[ωB97M-V//ωB97X-D3(BJ)] gaseous AlHMe, name: hydrido(methyl)aluminium: energy of the optimised cation relative to the vertically ionised molecule = -0.86 eV, energy change on structural relaxation of the anion after vertical electron attachment = -0.30 eV
[r2SCAN + T-matrix and Boltzmann transport] zinc blende AlAs, nitrogen-for-arsenic substitution, neutral point defects, number density 1·10²⁰ cm⁻³ (remark: this method missed its lab check): LTC at room temperature with the defect modelled solely by its mass difference ΔM = 59.2 W/m·K, lattice thermal conductivity κ_L at room temperature including only the force-constant perturbation of the defect = 56.5 W/m·K
[DFT (r2SCAN)] non-crystalline InGaZnO4 formed by cooling at 3 kelvin per picosecond, O atom (bonded to 3 In and 1 Ga; 3.68 Å from the defect) at an O vacancy (charge +2; the missing O was bonded to 2 In, 1 Ga and 1 Zn; nearest metals In at 2.0 Å, Zn at 2.1 Å, Ga at 2.3 Å, In at 2.8 Å and In at 2.8 Å) (remark: not checked against measurements; a learned potential made the glass; includes a lasting rearrangement of the glass; without the cell's charged background, about 0.2 eV higher per unit of positive charge; with the core hole its sign may differ): initial-state O 1s core-level binding energy shift relative to the O average in the defect-free film = 0.27 eV, initial-state O 1s core-level binding energy shift relative to the same atom in the defect-free structure = -0.14 eV
[DFT (r2SCAN)] hexagonal YCuSi (P63/mmc): length of lattice vector a = 4.094 angstrom, unit cell dimension c = 7.696 angstrom; vs measured: a = 4.147, c = 7.448 Å (diffraction)
[r2SCAN with HSE06 band edges] α-Si3N4, gadolinium-for-silicon substitution, 6c site, 4 N neighbors, mean distance 1.74 Å, chemical potentials giving the lowest formation energy: Δμ(Gd) = -3.14 eV, Δμ(Si) = -1.6 eV (elemental references) (remark: not converged with the cell's size; an unsure finite-size correction; the guest's 4f shell is frozen; not checked against measurements): E_form at the VBM (q = +3) = 3.86 eV
[DFT-PBEsol] a single Ir adatom at a B step (with a triangular microfacet), with Ge in every second site of its edge, of Ir(111) (remark: the same calculation in r2SCAN+rVV10 missed its lab check on barriers; the adatom is metastable, as it's lower once it enters or rearranges the surface; the added element's arrangement is assumed): E_a for hopping on the upper terrace = 0.349 eV, migration barrier along the step bottom, by hopping = 0.988 eV, descent saddle-point energy for the hop mechanism, relative to the upper-edge adsorption site = 0.731 eV, E_ES (hopping), descent saddle relative to terrace saddle = 0.016 eV, activation energy for step descent via the exchange mechanism, starting at the upper edge = 0.126 eV, Ehrlich–Schwoebel barrier for exchange (step-descent saddle energy minus terrace saddle energy) = -0.590 eV
[DFT (r2SCAN)] hydrogen interstitial defect in a-Ga-Zn-O, Ga/Zn = 1/5, charge -1, hydroxyl O bonded to Zn at 2.01, 2.04 and 2.24 Å, next O at 1.73 Å from H (remark: a learned potential made the glass; this method's wavenumbers just missed their lab check): ν_O-H (harmonic) = 3256 cm^-1, interatomic distance of the O–H bond = 0.987 angstrom, Bader charge of H = 0.59 e
[ωB97M-V//ωB97X-D3(BJ)] the gas-phase ion-pair formation e⁻ + GaH2(PH3) → GaH2⁻ + PH3⁺ + e⁻ (remark: not checked against measurements): thermochemical threshold E_th(0 K) = 9.05 eV